C11: calculated and measured

cubic RbCdF3 (Pm-3m)
- calculated, LDA+U: 146.4 GPa
- calculated, DFT (r2SCAN): 124.8 GPa
- calculated, DFT (PBEsol): 116.8 GPa
- calculated, SevenNet-0 (machine-learned potential): 98.91 GPa
- measured: 109.6 GPa

cubic NbN
- calculated, hybrid DFT (HSE06): 731 GPa
- calculated, MACE-MPA-0 (machine-learned potential): 635.3 GPa
- calculated, r²SCANh: 715 GPa
- calculated, DFT (r2SCAN): 677.6 GPa
- calculated, optB86b-vdW: 710 GPa
- measured: 608 GPa (295 K, neutron scattering)

wulfenite (PbMoO4) (I41/a)
- calculated, DFT-LDA: 126 GPa
- calculated, DFT (r2SCAN): 113 GPa
- calculated, DFT (PBEsol): 114 GPa
- calculated, hybrid DFT (HSE06): 104 GPa
- calculated, PBE0: 105 GPa
- measured: 109 GPa (wulfenite, 298 K)
- measured: 107.2 GPa (single crystal)

fluorapatite (Ca5(PO4)3F)
- calculated, AM05: 132 GPa
- calculated, hybrid DFT (HSE06): 139 GPa
- calculated, DFT (r2SCAN): 152 GPa
- calculated, revPBE: 110 GPa
- calculated, PBE0: 140 GPa
- measured: 143.4 GPa (fluorapatite, single crystal, 298 K)
- measured: 150.5 GPa (fluoroapatite, single crystal)
- measured: 139 GPa (apatite)
- measured: 152 GPa (ultrasonic)

C15 HfCo2
- calculated, DFT (r2SCAN): 280.9 GPa
- calculated, PET-OMat-S (machine-learned potential): 251.2 GPa
- calculated, DFT (PBEsol): 306.7 GPa
- measured: 256 GPa

rock-salt YS
- calculated, DFT (PBE): 231.9 GPa
- calculated, DFT-LDA: 281.3 GPa
- calculated, hybrid DFT (HSE06): 244 GPa
- calculated, PBE0: 240 GPa
- calculated, DFT (PBEsol): 263.3 GPa
- measured: 250 GPa

α-quartz SiO2 (P3121)
- calculated, DFT (PBE): 81.21 GPa
- calculated, non-SCC DFTB (tight binding): 73.74 GPa
- calculated, DFT (PBEsol): 75.26 GPa
- calculated, DFT (r2SCAN): 85.69 GPa
- calculated, PET-OMat-S (machine-learned potential): 88.75 GPa
- measured: 86.8 GPa (quartz, trigonal, single crystal, 298 K)

D022 TiAl3
- calculated, DFT (PBE): 193.2 GPa
- calculated, DFT (PBEsol): 201.7 GPa
- calculated, DFT (r2SCAN): 209.4 GPa
- calculated, DFT-LDA: 213.6 GPa
- calculated, hybrid DFT (HSE06): 211.2 GPa
- measured: 217.7 GPa (tetragonal, single crystal)

rutile MgF2 (P42/mnm)
- calculated, DFT (r2SCAN): 144 GPa
- calculated, PBE0: 138.6 GPa
- calculated, DFT-LDA: 148 GPa
- calculated, DFT (PBEsol): 133.8 GPa
- calculated, hybrid DFT (HSE06): 138.9 GPa
- measured: 138 GPa (single crystal)
- measured: 140 GPa (single crystal, at 273 or 293 K)
- measured: 140.2 GPa (sellaite, single crystal)
- measured: 137 GPa (tetragonal, single crystal, 298 K)

fcc Ir (Fm-3m)
- calculated, hybrid DFT (HSE06): 678 GPa
- calculated, DFT (PBE): 586.7 GPa
- calculated, DFT (r2SCAN): 635.2 GPa
- calculated, DFT-LDA: 669.6 GPa
- calculated, SCAN: 714.8 GPa
- measured: 580 GPa (fcc, 298 K)
- measured: 590 GPa (fcc)
- measured: 596 GPa (0 K)
- measured: 600 GPa (single crystal, 294 K)

spinel MgGa2O4
- calculated, hybrid DFT (HSE06): 255.9 GPa
- calculated, DFT (r2SCAN): 253 GPa
- calculated, SevenNet-l3i5 (machine-learned potential): 216.2 GPa
- calculated, SG4: 235.3 GPa
- calculated, DFT (PBEsol): 236.4 GPa
- measured: 280.18 GPa (spinel, single crystal, 295 K, resonant ultrasound spectroscopy)
- measured: 280.2 GPa (spinel, single crystal, 295 K, resonant ultrasound spectroscopy)

YbB6 (Pm-3m)
- calculated, DFT (r2SCAN): 466 GPa
- measured: 335 GPa (single crystal, 200 K, ultrasonic)